{"formula": "La3CuAu2", "sg": "Cmmm", "xc": "r2SCAN", "quadrupole coupling size (Au) [MHz]": 32.6, "highest NQR line (Au) [MHz]": 16.6}
{"formula": "dysprosium vanadate", "sg": "I4_1/amd", "case": "structure relaxed at the r²SCAN level", "measured": "band gap 3.72 eV (powder, diffuse reflectance)", "xc": "G₀W₀@PBE", "remark": "4f levels left out", "computed band gap [eV]": 4.9}
{"formula": "RbTlRuBr6", "sg": "P312", "xc": "r²SCAN+rVV10 shifted to the HSE06 gap", "direct absorption at 589 nm [per μm]": 7.7, "efficiency of an ideal solar cell 0.5 μm thick by direct absorption [%]": 19.3}
{"formula": "Ba5SrAg2", "sg": "Immm", "xc": "r2SCAN", "spin polarisation of current [%]": 16}
{"formula": "Ba2AuGaN", "sg": "P2_1/m", "xc": "r²SCAN+rVV10", "field gradient Vzz (Au) [×10²¹ V/m²]": 37.1, "field gradient's asymmetry (Au)": 0.16, "quadrupole coupling size (Au) [MHz]": 491, "highest NQR line (Au) [MHz]": 246}
{"formula": "cubic Cu3NbS4(110) with a rhombohedral MoS2(0001) overlayer", "xc": "r²SCAN+rVV10", "work of separation [J/m²]": 0.19, "interface dipole [eV]": -2.18}
{"formula": "Li2PO2N", "sg": "Cmc21", "xc": "r2SCAN", "remark": "signs depend on the cell's orientation", "second-harmonic coefficient (d33) [pm/V]": 0.38}
{"formula": "magnesium hydroxyfluoride", "sg": "Pnma", "case": "T = 300 K", "xc": "r2SCAN", "lattice thermal conductivity (a) [W/(m K)]": 9.8, "lattice thermal conductivity (b) [W/(m K)]": 20, "lattice thermal conductivity (c) [W/(m K)]": 7.8}
{"formula": "NaSr3MoO6", "sg": "C2/c", "xc": "HSE06", "computed least direct gap [eV]": 1.62}
{"formula": "La2IrPdAg", "sg": "P4/nmm", "xc": "r2SCAN", "field gradient Vzz (Ir) [×10²¹ V/m²]": 9.49, "field gradient's asymmetry (Ir)": 0.00, "quadrupole coupling size (Ir) [MHz]": 187, "highest NQR line (Ir) [MHz]": 93.6}
{"formula": "Sc5Mg2Pd2Au", "sg": "P4/mbm", "case": "197Au Mössbauer spectrum", "xc": "r2SCAN", "quadrupole splitting (Au) [mm/s]": 1.38, "field gradient Vzz (Au) [×10²¹ V/m²]": 13.0, "field gradient's asymmetry (Au)": 0.00}
{"formula": "NiRh6Ir", "sg": "P4/mmm", "xc": "r2SCAN", "quadrupole coupling size (Ir) [MHz]": 26.8, "highest NQR line (Ir) [MHz]": 13.4}
{"formula": "beta-Cu2V2O7", "sg": "C2/c", "case": "at 300 K", "xc": "r2SCAN", "lattice thermal conductivity within one 100 nm grain (a) [W/(m K)]": 1.6, "lattice thermal conductivity within one 100 nm grain (b) [W/(m K)]": 2.3, "lattice thermal conductivity within one 100 nm grain (c) [W/(m K)]": 2.8}
{"formula": "TiFeAs", "sg": "P4/nmm", "xc": "r2SCAN", "fastest magnon speed [km/s]": 38}
{"formula": "sodium peroxydisulfate", "sg": "P-1", "case": "p-type transport", "xc": "HSE06 + spin-orbit coupling", "remark": "The holes are so heavy that they may hop rather than move in bands, which the calculation assumes", "Seebeck coefficient at 300 K (doping 1e+18 per cm³) [μV/K]": 785, "Seebeck coefficient at 300 K (doping 1e+19 per cm³) [μV/K]": 587, "Seebeck coefficient at 300 K (doping 1e+20 per cm³) [μV/K]": 388, "Seebeck coefficient at 300 K (doping 1e+21 per cm³) [μV/K]": 191}
{"formula": "CsAg3S2", "sg": "C2/m", "xc": "HSE06 + spin-orbit coupling", "undoped Seebeck coefficient (best conducting, 900 K) [μV/K]": -14}
{"formula": "bilayer nickelate La326", "xc": "r²SCAN+U", "gap slope with pressure [meV/GPa]": -11.1, "computed gap slope with log volume [eV]": 1.54, "computed least direct gap slope with log volume [eV]": 1.43, "log moment slope with log volume": 0.19, "hydrostatic bulk modulus [GPa]": 138}
{"formula": "TlTcH2Cl8", "sg": "C2/m", "xc": "r²SCAN+rVV10 shifted to the HSE06 gap", "direct absorption at 589 nm [per μm]": 25}
{"formula": "Hf2TiIr2In3", "sg": "Amm2", "case": "193Ir Mössbauer parameters", "xc": "r2SCAN", "quadrupole splitting (Ir) [mm/s]": 2.97, "field gradient Vzz (Ir) [×10²¹ V/m²]": 19.1, "field gradient's asymmetry (Ir)": 0.27}
{"formula": "Eu2PI", "sg": "R-3m", "xc": "r²SCAN+rVV10", "lowest plasmon [eV]": 12.01, "width of hyperbolic range [eV]": 0.00}
{"formula": "half-Heusler TiPtGe", "case": "p-type transport", "xc": "HSE06 + spin-orbit coupling", "Seebeck coefficient at 300 K (doping 1e+18 per cm³) [μV/K]": 590, "Seebeck coefficient at 300 K (doping 1e+19 per cm³) [μV/K]": 393, "Seebeck coefficient at 300 K (doping 1e+20 per cm³) [μV/K]": 204, "Seebeck coefficient at 300 K (doping 1e+21 per cm³) [μV/K]": 69}
{"formula": "Ca5Al", "sg": "C2/m", "xc": "r2SCAN", "nearest neighbours (Ca–Al) [Å]": 3.19, "nearest neighbours (Ca–Ca) [Å]": 3.67}
{"formula": "Nb2VPt", "sg": "P4_2/mmc", "xc": "r2SCAN", "field gradient Vzz (Pt) [×10²¹ V/m²]": -5.56, "field gradient's asymmetry (Pt)": 0.06}
{"formula": "Mg2IrAu", "sg": "I4/mmm", "xc": "r2SCAN", "field gradient Vzz (Ir) [×10²¹ V/m²]": 17.7, "field gradient's asymmetry (Ir)": 0.00}